Computed values

Task: estimate the PBE+D3 result for MgZnO2(010) surface (space group Cm) (t_film = 8.2 Å).
Answer: valence band maximum below the vacuum level 5.8 eV

Q: What does LAK give for V_{O}^× in scheelite-type zirconium silicate (24-atom host supercell, chemical potentials taken from the elemental phases) (remark: doubtful: it includes the strain energy of another functional's geometry)?
A: The energy of formation is 6.3 eV.

Q: What does PBE+D4 give for BaSrO2 (space group P4/mmm)?
A: The calculated smallest valence-to-conduction band gap at the same k-point is 2.280 eV.

Task: estimate the PBEsol result for the (100) surface of TaNbAsP (space group Imm2) (5.0 Å film).
Answer: work function Φ 4.7 eV

Q: What does PBEsol give for a neutral Te vacancy in Ge2STe (space group Cm) (under -2% of biaxial strain in the (100) plane ({0001} on the underlying hexagonal axes), 36-atom cell)?
A: The mean radial shift ⟨Δr⟩ of the defect's first neighbours (negative if inward) is -0.337 Å and the maximum host-atom displacement Δr_max is 1.202 Å.

Q: What does PBEsol give for MoCo3 (space group Pm-3m)?
A: The formation energy from the elements is 0.0 eV/atom.
When MoCo3 (P63/mmc) is measured, the formation enthalpy is -21.2 kJ/mol, or -0.05493 eV/atom (298 K, solid-electrolyte emf data).

Task: estimate the PET-OMat-S+D3(BJ) (machine-learned potential) result for a freestanding sheet of Sn3S5Se (space group Cm) (N = 2 layers).
Answer: energy of cleavage 0.3 J/m^2

Q: What does PBE give for In2GaAlN4(11-20) surface (space group P3m1) (t_film = 5.1 Å)?
A: The calculated smallest valence-to-conduction band gap at the same k-point is 0.583 eV.

Q: What does PBE give for In2HfSiO7 (space group Cm) (remark: doubtful)?
A: The directional harmonic mean hole mass ⟨1/m_h*⟩⁻¹ is 3.094 m₀.

Q: What does r2SCAN+rVV10 give for Ta_{Ti} in antiferrodistortive strontium titanate (substituted fraction x = 1/8) (remark: doubtful)?
A: The total magnetization of the cell is 0.481 μ_B and the largest on-site spin moment is 0.080 μ_B.

Q: What does PBEsol give for a (100) film of PdNiGeSi (about 8 Å thick (on the ordered crystal's own axes), with Zr for the outermost Ge)?
A: The density of electronic states g(E) within roughly 0.2 eV on either side of the Fermi level is 0.311 states/eV per atom.

Task: estimate the LDA result for V_{Ni}^× in niccolite (nickel arsenide) (cell size N_atoms = 32).
Answer: density of electronic states g(E) within roughly 0.4 eV on either side of the Fermi level 0.563 states/eV per atom

Q: What does PBE give for V_{Sc}^× in rock-salt scandium nitride (cell size N_atoms = 32)?
A: The largest on-site spin moment is 0.098 μ_B.

Q: What does PET-OMAD-S (machine-learned potential) give for Tl4In3GaSe8 (space group P-42m)?
A: The isotropic shear modulus μ (Hill approximation) is 13.27 GPa, the Hill-averaged Young's modulus is 34.36 GPa, the frequency of the highest optical mode at Γ in the computed cell is 239.8 1/cm, the mixing energy relative to TlInSe2 and TlGaSe2 in the I4/mcm structure is 3.276 meV per atom, the Poisson's ratio (Hill) is 0.295 and the longitudinal wave velocity of the polycrystalline aggregate is 2.511 km/s.

Q: What does PBEsol give for Tl3AsS3 (space group R3m)?
A: The formation energy from the elements is -0.3 eV/atom.

Q: What does MACE-MPA-0+D3(BJ) (machine-learned potential) give for HfTiAs2Br2 (space group Pm)?
A: The isotropic shear modulus μ (Hill approximation) is 18.34 GPa, the Hill-averaged Young's modulus is 45.87 GPa and the Poisson's ratio (Hill) is 0.250.